Benchmark for Re2Al (I4/mmm)

Lattice constant a
- expt.: 2.98 Å (powder)
- calculated, HSE06 hybrid DFT: 2.986 Å
- calculated, RPBE: 3.01 Å
- calculated, DFT-LDA: 2.954 Å
- calculated, DFT (PBE): 2.998 Å
- calculated, BLYP: 3.03 Å
- calculated, optB86b-vdW: 2.985 Å
- calculated, PBE+D3: 2.977 Å
- calculated, B3LYP: 3.019 Å
- calculated, revPBE+D3: 2.967 Å
- calculated, r2SCAN meta-GGA: 2.984 Å
- calculated, r2SCAN+D3: 2.975 Å
- calculated, PBE0: 2.988 Å
- calculated, revPBE: 3.007 Å
- calculated, DFT (PBEsol): 2.967 Å

Lattice constant c
- expt.: 9.58 Å (powder)
- calculated, RPBE: 9.703 Å
- calculated, DFT (PBEsol): 9.61 Å
- calculated, r2SCAN+rVV10: 9.541 Å
- calculated, DFT (PBE): 9.646 Å
- calculated, PBE0: 9.478 Å
- calculated, r2SCAN meta-GGA: 9.564 Å
- calculated, vdW-DF3-opt2: 9.614 Å
- calculated, vdW-DF2: 9.812 Å
- calculated, rVV10: 9.689 Å
- calculated, vdW-DF-cx: 9.596 Å
- calculated, DFT-LDA: 9.517 Å
- calculated, HSE06 hybrid DFT: 9.49 Å
- calculated, B3LYP: 9.572 Å
- calculated, revTPSS: 9.559 Å